r2SCAN predicts that GaCrO<sub>3</sub> (#148) has a largest atomic moment of 2.39 μB, a magnetisation of 0.00 T and a lead of parallel spins over the best other order of -49 meV per magnetic atom. HSE06 predicts that BaSr4Au2O8 (I4/mmm) has a calculated band gap of 3.0 eV. a search for surface states (r2SCAN+rVV10) gives AgCuZnSnTe4 (I-4) (face: (0 0 1)) (remark: a narrow gap among heavy atoms, without spin-orbit coupling) a calculated part of the gap that surface states fill of 0.00 eV, a calculated reach of filled surface states into the gap of 0.00 eV and a calculated reach of empty surface states into the gap of 0.00 eV. r2SCAN gives NaCuZrSe<sub>3</sub> (#63) a density of 5.20 g/cm³, an energy above competing phases of 8 meV/atom and a cohesive energy of 4.29 eV/atom. r2SCAN gives a (11-20)-oriented surface of In<sub>4</sub>Se<sub>3</sub>S (#186) an adsorption energy of whole CH4 in r2SCAN of -0.16 eV. r2SCAN predicts that a (010)-oriented surface of LaSn<sub>2</sub> (#65) has a work function of 3.2 eV. r2SCAN gives TiGe (P213) (no spin) a volume of 16 Å³ per atom. the study of doping limits (r2SCAN, against HSE06's band edges) gives eulytine (Bi<sub>4</sub>Si<sub>3</sub>O<sub>12</sub>) a p-type doping limit above the valence-band top of 0.85 eV and a n-type doping limit below the conduction-band bottom of 1.47 eV. r2SCAN+rVV10 predicts that YbAu<sub>4</sub> (#87) has a volume of 19 Å³ per atom. Experimentally, it has a volume of 18.13 Å³/atom (diffraction). vdW-DF-cx gives hexagonal Sb<sub>2</sub>Te a volume of 31 Å³ per atom. r2SCAN gives a (001)-oriented surface of PdAu (#51) a surface energy of 1.2 J/m². HSE06 predicts that monoclinic LiYO<sub>2</sub> has a calculated band gap of 5.8 eV. r2SCAN gives PtSi (#129) a shear modulus of 92 GPa and a Young's modulus of 238 GPa. r2SCAN gives a (111)-oriented surface of Fe<sub>3</sub>Ir<sub>8</sub> (#12) a work function of 4.6 eV. r2SCAN predicts that Ca2Pd4As3 (P-62m) has a bulk modulus of 97 GPa. r2SCAN+rVV10 predicts that Ti4In2CO (P-3m1) (remark: the magnetic order is undecided) has a magnetic moment of 0.0 μB per atom. r2SCAN+rVV10 gives a (001)-oriented surface of Au<sub>3</sub>Al(NO<sub>2</sub>)<sub>4</sub>(NO<sub>3</sub>)<sub>16</sub> (#2) (remark: may be polar) a surface energy of 0.3 J/m². r2SCAN+rVV10 predicts that Mg<sub>3</sub>ZnTe<sub>4</sub> (#215) has a calculated band gap of 2.4 eV. HSE06 predicts that Lu(SeO3)F (P21/m) has a calculated least direct gap of 5.64 eV, a calculated band gap with spin-orbit coupling of 5.53 eV, a density of 5.50 g/cm³ and an energy above competing phases of -18 meV/atom. r2SCAN+U gives Cu<sub>2</sub>CoTeO<sub>6</sub> (#24) a density of 6.19 g/cm³ and an energy above competing phases of 4 meV/atom. r2SCAN predicts that Zr<sub>4</sub>N<sub>3</sub> (#12) has a surface energy of the lowest termination of the easiest face of 1.62 J/m² and a work function of the lowest termination of the easiest face of 2.79 eV. HSE06 gives Mg2In2S5 (P-3m1) a formation energy of -1.1 eV per atom. r2SCAN gives Na2ZrTeO6 (R-3) a shear modulus of 75 GPa and a Young's modulus of 192 GPa. r2SCAN gives a (010)-oriented surface of Sc<sub>3</sub>As<sub>2</sub>S (#71) a surface energy of 0.7 J/m².